K₄Pd₃AuPb₄ (C222) by GGA-PBEsol → crystal density 8.114 g/cm3, average nearest-neighbor distance ⟨dNN⟩ 2.924 Å, lattice constant a 9.314 Å, unit-cell edge length b 11.60 Å, cell length c 5.686 Å, average nearest-neighbor distance at the 15-coordinate K site 3.581 Å
rock-salt ZrC by GGA-PBE → crystal density 6.571 g/cm3, average nearest-neighbor distance ⟨dNN⟩ 2.354 Å, lattice constant a 4.708 Å, average nearest-neighbor distance at the 6-coordinate Zr site 2.354 Å; vs expt.: density 6.66 g/cm³ (face-centred cubic, theoretical (full) density), a = 4.689 Å (NaCl type)
hexagonal Ti₃Sn by GGA-PBE → crystal density 6.042 g/cm3, average nearest-neighbor distance ⟨dNN⟩ 2.917 Å, lattice constant a 5.914 Å, cell length c 4.759 Å, average nearest-neighbor distance at the 12-coordinate Ti site 2.940 Å; vs expt.: density 6 g/cm³, a = 5.916, c = 4.764 Å (hexagonal D0_19, literature value)
Sn₂CGe (R3m) by GGA-PBE → crystal density 5.849 g/cm3, average nearest-neighbor distance ⟨dNN⟩ 2.348 Å, lattice constant a 3.969 Å, cell length c 20.11 Å, first-shell ⟨d⟩ at the Sn site 2.335 Å
SrScGaO₄ (I4mm) by GGA-PBE → crystal density 4.980 g/cm3, average nearest-neighbor distance ⟨dNN⟩ 1.963 Å, lattice constant a 3.798 Å, cell length c 12.31 Å, average nearest-neighbor distance at the 9-coordinate Sc site 2.528 Å
GeSnO₄ (P4̄m2) by GGA-PBE → crystal density 6.314 g/cm3, average nearest-neighbor distance ⟨dNN⟩ 1.938 Å, lattice constant a 3.416 Å, cell length c 5.755 Å, average nearest-neighbor distance at the 4-coordinate Ge site 1.896 Å
KSnF₃ (Pm3̄m) by GGA-PBEsol → crystal density 3.544 g/cm3, average nearest-neighbor distance ⟨dNN⟩ 2.519 Å, lattice constant a 4.652 Å, average nearest-neighbor distance at the 12-coordinate K site 3.289 Å
K2Cd2Cl3I3 (P-4m2) by GGA-PBE → crystal density 3.392 g/cm3, average nearest-neighbor distance ⟨dNN⟩ 2.940 Å, lattice constant a 5.038 Å, cell length c 15.24 Å, average nearest-neighbor distance at the 12-coordinate K site 4.046 Å
GaVCSi (P3m1) by GGA-PBE → crystal density 4.336 g/cm3, average nearest-neighbor distance ⟨dNN⟩ 2.031 Å, lattice constant a 3.222 Å, cell length c 6.849 Å, average nearest-neighbor distance at the 4-coordinate Si site 2.557 Å
SiSnO₄ (Pmn2₁) by GGA-PBE → crystal density 5.700 g/cm3, average nearest-neighbor distance ⟨dNN⟩ 1.875 Å, lattice constant a 2.987 Å, unit-cell edge length b 9.188 Å, cell length c 4.475 Å, average nearest-neighbor distance at the 6-coordinate Si site 1.855 Å
W₂MoSnS₈ (P6̄m2) by rev-vdW-DF2 → crystal density 6.096 g/cm3, average nearest-neighbor distance ⟨dNN⟩ 2.461 Å, lattice constant a 3.275 Å, cell length c 24.60 Å, average nearest-neighbor distance at the 6-coordinate Sn site 2.525 Å
HgTiNSb (P3m1) by GGA-PBE → crystal density 6.569 g/cm3, average nearest-neighbor distance ⟨dNN⟩ 2.188 Å
ZrSnCl₆ (P3̄1m) by rev-vdW-DF2 → crystal density 2.894 g/cm3, average nearest-neighbor distance ⟨dNN⟩ 2.533 Å, lattice constant a 6.261 Å, cell length c 7.142 Å, average nearest-neighbor distance at the 6-coordinate Sn site 2.862 Å
InGa₃O₆ (R32) by GGA-PBEsol → crystal density 6.640 g/cm3, average nearest-neighbor distance ⟨dNN⟩ 1.979 Å, lattice constant a 5.146 Å, cell length c 27.48 Å
AgI (Pm-3m) by GGA-PBE → crystal density 6.817 g/cm3, average nearest-neighbor distance ⟨dNN⟩ 3.336 Å, lattice constant a 3.853 Å, average nearest-neighbor distance at the 8-coordinate Ag site 3.336 Å; vs expt.: AgI (cubic): density 5.683 g/cm³ (303 K)
BAl₅N₆ (R3) by GGA-PBE → crystal density 3.256 g/cm3, average nearest-neighbor distance ⟨dNN⟩ 1.770 Å, lattice constant a 5.269 Å, cell length c 14.62 Å, average nearest-neighbor distance at the 4-coordinate B site 1.656 Å
ZrSiC₂ (P6̄m2) by rev-vdW-DF2 → crystal density 4.447 g/cm3, average nearest-neighbor distance ⟨dNN⟩ 2.027 Å, lattice constant a 3.511 Å, cell length c 5.013 Å, average nearest-neighbor distance at the 3-coordinate Zr site 2.027 Å
ZrHfSi₂ (P2₁/m) by GGA-PBEsol → crystal density 7.960 g/cm3, average nearest-neighbor distance ⟨dNN⟩ 2.578 Å, lattice constant a 5.243 Å, unit-cell edge length b 3.766 Å, cell length c 6.887 Å, conventional-cell β 90.17 deg
Ba₄HfSnPb₂O₁₂ (P4/mmm) by GGA-PBEsol → crystal density 8.063 g/cm3, average nearest-neighbor distance ⟨dNN⟩ 2.255 Å, lattice constant a 5.956 Å, cell length c 8.435 Å, average nearest-neighbor distance at the 6-coordinate Pb site 2.129 Å
CO₂ (I4̄m2) by GGA-PBE → crystal density 2.966 g/cm3, average nearest-neighbor distance ⟨dNN⟩ 1.399 Å, lattice constant a 7.095 Å, cell length c 3.916 Å, average nearest-neighbor distance at the 4-coordinate C site 1.400 Å; vs expt.: CO2 (dry ice, Pa-3): density 1560 kg/m³
W₃Ru₂Si₁₀ (C2/m) by r²SCAN → crystal density 8.633 g/cm3, average nearest-neighbor distance ⟨dNN⟩ 2.500 Å, lattice constant a 19.81 Å, unit-cell edge length b 4.537 Å, cell length c 4.475 Å, conventional-cell β 98.30 deg
LuRuB (P6̄2m) by GGA-PBEsol → crystal density 11.60 g/cm3, average nearest-neighbor distance ⟨dNN⟩ 2.454 Å, lattice constant a 6.556 Å, cell length c 3.309 Å, average nearest-neighbor distance at the 11-coordinate Lu site 2.727 Å
Ta₂O₅ (Pbam) by GGA-PBE → crystal density 5.880 g/cm3, average nearest-neighbor distance ⟨dNN⟩ 1.874 Å, lattice constant a 5.754 Å, unit-cell edge length b 12.03 Å, cell length c 3.605 Å, closest interatomic contact involving tantalum 1.829 Å; vs expt.: Ta2O5 (phase not stated): density 8.2 g/cm³ (printed as specific gravity)
TaNiGe (P4/nmm) by GGA-PBE → crystal density 10.93 g/cm3, average nearest-neighbor distance ⟨dNN⟩ 2.507 Å, lattice constant a 3.841 Å, cell length c 6.434 Å, average nearest-neighbor distance at the 9-coordinate Ni site 2.684 Å
ZrS₂ (Pca2₁) by r²SCAN → crystal density 4.256 g/cm3, average nearest-neighbor distance ⟨dNN⟩ 2.540 Å, lattice constant a 6.430 Å, unit-cell edge length b 6.103 Å, cell length c 6.177 Å, closest interatomic contact involving zirconium 2.494 Å; vs expt.: ZrS2 (phase not stated): density 3.87 g/cm³ (hexagonal)
AuGaAsCl (I2₁2₁2₁) by GGA-PBE → crystal density 5.604 g/cm3, average nearest-neighbor distance ⟨dNN⟩ 2.425 Å, lattice constant a 5.919 Å, unit-cell edge length b 6.625 Å, cell length c 11.40 Å, average nearest-neighbor distance at the 4-coordinate Au site 2.946 Å
BiSbS₃ (R3m) by PBE+D3(BJ) → crystal density 5.780 g/cm3, average nearest-neighbor distance ⟨dNN⟩ 2.735 Å, lattice constant a 3.946 Å, cell length c 27.29 Å, first-shell ⟨d⟩ at the S site 2.808 Å
InAuCu (Imma) by GGA-PBE → crystal density 11.41 g/cm3, average nearest-neighbor distance ⟨dNN⟩ 2.760 Å, lattice constant a 5.364 Å, unit-cell edge length b 5.631 Å, cell length c 7.235 Å, average nearest-neighbor distance at the 16-coordinate In site 3.186 Å
In₂SeS (P3m1), P3m1 order with 33% unlike pairs by PBE+D3(BJ) → crystal density 5.066 g/cm3, average nearest-neighbor distance ⟨dNN⟩ 2.598 Å, lattice constant a 3.956 Å, cell length c 32.96 Å
MoReSn₂Te₈ (P3m1) by rev-vdW-DF2 → crystal density 7.584 g/cm3, average nearest-neighbor distance ⟨dNN⟩ 2.896 Å, lattice constant a 3.671 Å, cell length c 28.91 Å, average nearest-neighbor distance at the 3-coordinate Te site 2.899 Å
Ba₂SbI (P4/mmm) by GGA-PBE → crystal density 4.810 g/cm3, average nearest-neighbor distance ⟨dNN⟩ 3.508 Å, lattice constant a 5.075 Å, cell length c 7.015 Å, average nearest-neighbor distance at the 6-coordinate Ba site 3.562 Å
NaVOSe (Pmm2) by GGA-PBEsol → crystal density 3.711 g/cm3, average nearest-neighbor distance ⟨dNN⟩ 2.128 Å, lattice constant a 3.434 Å, unit-cell edge length b 4.301 Å, cell length c 5.116 Å, average nearest-neighbor distance at the 4-coordinate Na site 2.617 Å